(110) Ti₃Ni₅ surface [P4/mmm, No. 123], 10.8 Å film; r²SCAN+rVV10; electron work function 4.4 eV
Zr₂ZnIn [P4/mmm, No. 123], neutral indium self-interstitial, 32-atom cell; r²SCAN+SOC (remark: doubtful: a label or description may not fit the structure that was computed); average DOS within approximately ±0.4 eV of the Fermi level 0.704 states/eV per atom
Ta₃V₄Sn [P4/mmm, No. 123], neutral tantalum vacancy defect (site 3 of 3), 32-atom cell; GGA-PBEsol; average DOS within approximately ±0.4 eV of the Fermi level 1.203 states/eV per atom
BaAg2GeS4 [I-42m]; r²SCAN; cell length a 6.825 Å; unit cell dimension c 8.125 Å; volumetric mass density 4.861 g/cm3; mean NN distance 2.444 Å; average S nearest-neighbor distance 2.219 Å [experiment: a = 6.82, c = 8.021 Å (single crystal, single-crystal X-ray diffraction), density = 4.898 g/cm³ (tetragonal, calculated from X-ray cell)]
(112̄0) SrGa₅ surface [P6/mmm, No. 191], 6.8 Å film; optB88-vdW (remark: doubtful: it includes the strain energy of another functional's geometry); specific surface energy 0.6 J/m^2
PdPtSn [P31m, No. 157], neutral tin vacancy defect (next to 3 Pd and 6 Pt), 27-atom cell, from the pure elements; PET-OMat-S (machine-learned potential); formation energy 2.2 eV
Tl₂Cu₂SnSe₄ [Fmm2, No. 42]; r²SCAN; me* 0.27 m₀
Nb2VSi2 [P4/mbm]; GGA-PBEsol; E_f -0.7 eV per atom
Y₅Ir₂In₄ [Pbam, No. 55], neutral indium vacancy defect (13-fold site), 44-atom cell; HISS; average DOS within approximately ±0.4 eV of the Fermi level 0.426 states/eV per atom
AcZnPO [P4/nmm, No. 129]; GGA-PBEsol; compression modulus 77 GPa
Ag₁₂InSn₃ [P4/mmm, No. 123], neutral silver vacancy defect (site 3 of 5), 32-atom cell; GGA-PBEsol; average DOS within approximately ±0.4 eV of the Fermi level 0.336 states/eV per atom
Sn₆PbGeSi₄ [C222, No. 21]; PET-OMat-S (machine-learned potential); polycrystalline shear modulus in the Voigt-Reuss-Hill approximation 27.45 GPa; Young's modulus (Voigt–Reuss–Hill average) 68.48 GPa; frequency of the highest optical mode at Γ in the computed cell 317.8 cm⁻¹; energy relative to the composition-weighted average of Sn₃GeSi₂ and Sn₃PbSi₂ in their I4̄m2 forms 7.360 meV atom⁻¹; Voigt-Reuss-Hill Poisson ratio ν_VRH 0.247; longitudinal sound speed in the polycrystalline material 4.014 km/s
La2Pd3AlSi4 [P-4m2]; HISS; average DOS within approximately ±0.4 eV of the Fermi level 0.263 states/eV per atom
MoTlOI4 [P1], neutral I-on-Tl antisite, 28-atom cell; rVV10 (remark: not the ground state); total magnetization of the cell 2 μB; highest spin magnetic moment among all atomic sites 0.392 μB
CoNi2Zn [I4/mmm], (100) surface, 3.5 Å film; PBEsol+SOC; electron work function 4.7 eV
HfSe [P6₃/mmc, No. 194], neutral hafnium vacancy defect, 36-atom cell; r²SCAN+SOC; average DOS within approximately ±0.4 eV of the Fermi level 0.332 states/eV per atom